Ag2Au3In (R32) | DFT (r2SCAN) | atomic volume 18 Å^3/atom
Ag2SnS2Cl2 (R-3m) | DFT (r2SCAN) | atomic volume 24 Å^3/atom
SnO (P213) | r2SCAN+rVV10 | atomic volume 18 Å^3/atom [experimental value: SnO (P4/nmm): volume = 17.46 Å³/atom (diffraction)]
Li11Nb12O36 (P1) | DFT (r2SCAN) | atomic volume 11 Å^3/atom
PbCdSiS4 (Pnma) | r2SCAN+rVV10 | atomic volume 24 Å^3/atom
SrPtSb2 (Cmcm) | r2SCAN+rVV10 | atomic volume 27 Å^3/atom
AgZn2GaSe4 (I-42m) | DFT (r2SCAN) | atomic volume 24 Å^3/atom
KDyTe2 (R-3m) | r2SCAN+rVV10 | atomic volume 35 Å^3/atom
Mg2Sb3(BF4)4F9 (P1) | r2SCAN+rVV10 | atomic volume 13 Å^3/atom
half-Heusler LiInSi | r2SCAN+rVV10 | atomic volume 20 Å^3/atom
Be12SiB6 (P3m1) | DFT (PBEsol) | atomic volume 8 Å^3/atom
Pd2H3 (R-3c) | DFT (r2SCAN) | atomic volume 8 Å^3/atom
Cu8ZnCoTa6O24 (R-3) | r2SCAN+U | atomic volume 11 Å^3/atom
ZrOsTe (F-43m) | r2SCAN+rVV10 | atomic volume 21 Å^3/atom
TaPt2 (Cmcm) | revTPSS | atomic volume 16 Å^3/atom [experimental value: volume = 15.90 Å³/atom (diffraction)]
K2NaP (R3m) | DFT (r2SCAN) | atomic volume 30 Å^3/atom
GaVO4 (P3_121) | r2SCAN+U | atomic volume 15 Å^3/atom
CdSc2O4 (Fd-3m) | DFT (r2SCAN) | atomic volume 13 Å^3/atom
Pt2AuO6 (Pnnm) | DFT (r2SCAN) | atomic volume 11 Å^3/atom
Sc3BeB5 (P-62m) | r2SCAN+rVV10 | atomic volume 11 Å^3/atom
AgNiAuO4 (P2/m) | DFT (r2SCAN) | atomic volume 15 Å^3/atom
YTa2NbO6 (Ama2) | DFT (r2SCAN) | atomic volume 13 Å^3/atom
Nd2SbTe5 (Amm2) | optB86b-vdW | atomic volume 31 Å^3/atom
KAuAl2Te4 (I4_1/acd) | DFT (r2SCAN) | atomic volume 34 Å^3/atom